First-principles data

With GGA-PBEsol, we obtain for CsI2 [C2/m] a static relative permittivity of 10.9. Calculations on Nb2O5 [C2/m] (+0.8% uniaxial strain along [100]) with GGA-PBEsol yield a static relative permittivity of 30.3. In the lab, unstrained Nb2O5 (amorphous) shows a static permittivity of 40. With GGA-PBEsol, we obtain for LiYOS [P4/nmm] a static relative permittivity of 20.9. Calculations on Ga2SiS [I-42d] (+2% uniaxial strain along [100], other dimensions held) with GGA-PBEsol (remark: doubtful) yield a static relative permittivity of 16.2. Calculations on Zn2AlBiO6 [R3] (under biaxial strain of -1% in the (11-20) plane) with r²SCAN yield a static relative permittivity of 15.0. With GGA-PBEsol, we obtain for ordered BaSe0.25Te0.75 [Pmmm] a static relative permittivity of 14.0. With r²SCAN, we obtain for BaTaNO2 [P4mm] a static relative permittivity of 32.6. When BaTaNO2 (alloy, Pm-3m) is measured, the static permittivity is 220 (film, low-frequency dielectric measurement). With GGA-PBEsol, we obtain for BaSrY4O8 [F-43m] a static relative permittivity of 14.7. Calculations on LiIBr2 [P6_3/mmc] with r²SCAN (remark: doubtful) yield a static relative permittivity of 14.4. Calculations on K4AuCl3 [Pm-3m] with GGA-PBEsol yield a static relative permittivity of 5.9. With GGA-PBEsol, we obtain for ordered Mg0.75Cd0.25Te0.25S0.75 [R3m] (uniaxial strain ∥ [11-20]: -1%) a static relative permittivity of 7.9. With LDA, we obtain for AlSiCN [P3m1] ((0001) plane strained biaxially by +2.4%, remaining dimensions unchanged) a static relative permittivity of 10.3. With r²SCAN, we obtain for ordered Mg0.5Hg0.25Zn0.25Se [Pmm2] a static relative permittivity of 10.3. With GGA-PBEsol, we obtain for ordered KYSe0.5S1.5 [Cm] (remark: doubtful: it relaxed to a cell whose proportions differ from the given one's by over 8%) a static relative permittivity of 12.5. Calculations on ZnGa2Se2Te2 [P1] with r²SCAN yield a static relative permittivity of 10.9. With GGA-PBEsol, we obtain for ordered Sr0.5Ca0.5O [I4_1/amd] a static relative permittivity of 23.2. Calculations on ScTaO4 [I-4m2] with GGA-PBEsol yield a static relative permittivity of 33.0. With r²SCAN, we obtain for KSc2BiO6 [R3] (P = 8 GPa) a static relative permittivity of 12.6. Calculations on Cs2RbI3 [P-3m1] with GGA-PBEsol yield a static relative permittivity of 5.5. With r2SCAN+D3(BJ), we obtain for zinc-blende ZnSe [F-43m] a static relative permittivity of 9.3. Measurements on ZnSe (F-43m) find a static permittivity of 9.1 (clamped). Calculations on MgCdO2 [Pmmn] with GGA-PBEsol yield a static relative permittivity of 20.4. Calculations on AlHfTaO6 [P42nm] with GGA-PBEsol yield a static relative permittivity of 26.7. Calculations on Ba2SrTeS2 [Cm] with GGA-PBEsol yield a static relative permittivity of 15.5. Calculations on CuPF6 [Fm-3m] with GGA-PBEsol (remark: doubtful) yield a static relative permittivity of 5.5.